Computed values

When the (101) surface of NaGaSe2 (#140) (7.4 Å film) is calculated with optB88-vdW, the CBM depth below vacuum is 3.43 eV.
When the (11-20) surface of ordered InAs0.5Sb0.5 (#156) (6.8 Å film) is calculated with GGA-PBE, the nearest-neighbor distance averaged over all atoms is 2.709 Å, the geometric slab thickness excluding atomic radii is 5.225 Å and the minimum distance between any two atoms is 2.637 Å.
When a neutral Cu vacancy in CuP2 (P21/c) (24-atom cell, P-rich) is calculated with GGA-PBE, the E_form is 0.42 eV.
We ran GGA-PBEsol on the (110) surface of MoGeSi (#107) (4.6 Å film) and found that its electron work function is 4.23 eV.
We ran GGA-PBE on the (11-20) surface of Cd2SeTe (P3m1) (11.1 Å film) (remark: doubtful: it includes the strain energy of another functional's geometry) and found that its surface energy σ is 0.16 J m⁻².
As measured, CdS (F-43m) has a volume of 24.81 Å³/atom (diffraction). We ran r²SCAN on rock-salt cadmium sulfide and found that its atomic volume is 20.3 Å³ per atom.
As measured, bulk Cu (Fm-3m) has a band gap of 0 eV (a metal, no gap). We ran r²SCAN on the (111) surface of Cu (Fm-3m) (12.4 Å film) and found that its computed band-gap energy is 0.00 eV.
We ran DFT-LDA on MgZnSSe (P3m1) and found that its E_f is -0.99 eV/atom.
We ran rev-vdW-DF2 on an antimony-for-sulfur substitution (SbS) (site 2 of 3) in TaWS3Se (#156) (1 in 12) (remark: doubtful) and found that its D(E) averaged from about 0.4 eV below to about 0.4 eV above EF is 0.484 states/eV per atom.
We ran r²SCAN on PtNiGeSi (P21/m) and found that its atomic volume is 14.3 Å³ per atom.
We ran PBE+D3(BJ) on a neutral sulfur-on-selenium antisite defect (SSe) (next to 3 Ta) in TaMoS2Se2 (#156) (24-atom cell) and found that its mean outward NN displacement Δr around the defect is -0.028 Å and its maximum host-atom displacement is 0.028 Å.
When Br substituting for I in KNaI2 (R-3m) (1 in 14) is calculated with PET-OMat-S (machine-learned potential), the substitutional energy is -0.52 eV.
We ran GGA-PBE on CoNiB2 (#38) and found that its D(E) averaged from about 0.2 eV below to about 0.2 eV above EF is 0.528 states/eV per atom and its ⟨vF⟩ is 3.220 10⁵ m/s.
We ran GGA-PBEsol on MgCoF4 (#65) and found that its elastic Debye temperature θD is 482.3 K.
When a boron-for-nitrogen substitution (BN) in Sr2N (strontium subnitride) (#166) (25% B) is calculated with GGA-PBEsol, the D(E) averaged from about 0.4 eV below to about 0.4 eV above EF is 0.673 states/eV per atom.
When a sheet of BiSbTe3 (R-3m) (3 layers) is calculated with PBE+D3(BJ), the CBM depth below vacuum is 4.37 eV.